Q: What does DFT (PBEsol) give for CsC2O2 (space group C2/m, monoclinic) (under uniaxial strain of -1.2% in the [010] direction) (remark: without LO-TO splitting)?
A: The ω_max(Γ) is 1774 cm⁻¹.

Q: What does DFT (PBEsol) give for IrMn7 (space group I4/mmm, tetragonal) (remark: doubtful)?
A: The c13 is 141.0 GPa, the c33 is 349.5 GPa, the c44 is 172.7 GPa, the largest single-site spin moment (m_max) is 2.298 μB, the Voigt-Reuss-Hill Poisson ratio ν_VRH is 0.218 and the polycrystalline longitudinal sound velocity is 5.960 km/s.

Q: What does GFN1-xTB (tight binding) give for B7N4P3 (space group I-4m2) (at 4.5 GPa)?
A: The volume per atom is 8.1 A^3/atom.

Task: estimate the DFT (PBEsol) result for rock-salt indium arsenide (under uniaxial strain of -4.5% in the [110] direction) (remark: without LO-TO splitting).
Answer: ω_max(Γ) 134 cm⁻¹
Experimentally, unstrained InAs (zinc blende, F-43m) has a highest zone-centre phonon of 217.3 cm⁻¹ (300 K, Raman).

Q: What does DFT (r2SCAN) give for GaSb3STe5 (space group R3m, rhombohedral) (under 1 GPa)?
A: The average DOS within approximately ±0.2 eV of the Fermi level is 0.115 states/eV per atom.

Q: What does DD-r²SCANH give for CuRb2KO2 (space group I4/mmm, tetragonal)?
A: The computed energy gap is 4.00 eV.

Q: What does hybrid DFT (HSE06) give for InSrP (space group P3m1, trigonal)?
A: The computed minimum direct band gap is 0.933 eV.

Task: estimate the evGW0@r²SCAN result for TiGeO4 (space group F-43m, cubic).
Answer: computed energy gap 7.39 eV